First-principles data

## Sn$_2$MoS$_2$Se$_4$ in P3m1
rev-vdW-DF2 results
density of states N(E) averaged over approximately E$_F$ ± 0.2 eV: 0.369 states/eV per atom

## Ti$_2$MoAl$_3$ in Cmmm
vdW-DF-cx results
density of states N(E) averaged over approximately E$_F$ ± 0.2 eV: 0.685 states/eV per atom

## Mg$_3$VNi$_4$ in R$\bar{3}$m, -2.4% uniaxial strain along [11-20], other dimensions held
r2SCAN results
density of states N(E) averaged over approximately E$_F$ ± 0.2 eV: 0.742 states/eV per atom
energy relative to the unstrained structure: 5.265 meV/atom
stress along the uniaxial loading direction (positive for tension): -5.400 GPa

## Ti2GaN in P63/mmc, +2.25% uniaxial strain along [0001]
PBEsol results
density of states N(E) averaged over approximately E$_F$ ± 0.2 eV: 0.406 states/eV per atom
energy relative to the unstrained structure: 4.743 meV/atom
stress along the uniaxial loading direction (positive for tension): 5.408 GPa

## Fe$_3$Sn in Pm$\bar{3}$n
r2SCAN+rVV10 results
density of states N(E) averaged over approximately E$_F$ ± 0.2 eV: 0.364 states/eV per atom
spin polarization near the Fermi level: -38.31 %
highest spin moment of any atom: 2.824 μB
measured: Fe3Sn (P63/mmc): ordered moment = 2.2 μB (for Fe, saturation magnetisation)

## Hf$_3$VFe$_4$ in P4/mmm
PBEsol+SOC results
density of states N(E) averaged over approximately E$_F$ ± 0.2 eV: 0.704 states/eV per atom
highest spin moment of any atom: 0.705 μB
magnitude of the largest atomic orbital magnetic moment: 0.016 μB

## Zr$_6$CuSn in Pm$\bar{3}$, -1% uniaxial strain along [111]
PBEsol results
density of states N(E) averaged over approximately E$_F$ ± 0.2 eV: 0.677 states/eV per atom
energy relative to the unstrained structure: 0.913 meV/atom
stress along the uniaxial loading direction (positive for tension): -1.244 GPa

## Nb$_3$TiSi$_2$Sn$_2$ in P3m1
PBEsol results
density of states N(E) averaged over approximately E$_F$ ± 0.2 eV: 0.427 states/eV per atom
G$_H$: 63.06 GPa
VRH Young's modulus: 163.2 GPa
elastic stiffness c11: 175.4 GPa
elastic stiffness c12: 97.00 GPa
elastic stiffness c13: 114.4 GPa

## ZrRuCo$_4$ in F$\bar{4}$3m
LDA results
density of states N(E) averaged over approximately E$_F$ ± 0.2 eV: 1.265 states/eV per atom
spin polarization near the Fermi level: -43.61 %
highest spin moment of any atom: 1.386 μB

## La$_2$Pt$_3$ZnSn$_4$ in P$\bar{4}$m2, +1.5% biaxial strain in the (001) plane
OFR2 results
density of states N(E) averaged over approximately E$_F$ ± 0.2 eV: 0.426 states/eV per atom

## CaScSeS in R3m
r2SCAN results
density of states N(E) averaged over approximately E$_F$ ± 0.2 eV: 0.452 states/eV per atom
avg. Fermi velocity v$_F$: 4.732 10⁵ m/s

## TiCu3 in Fm-3m
PBEsol results
density of states N(E) averaged over approximately E$_F$ ± 0.2 eV: 0.750 states/eV per atom
avg. Fermi velocity v$_F$: 3.296 10⁵ m/s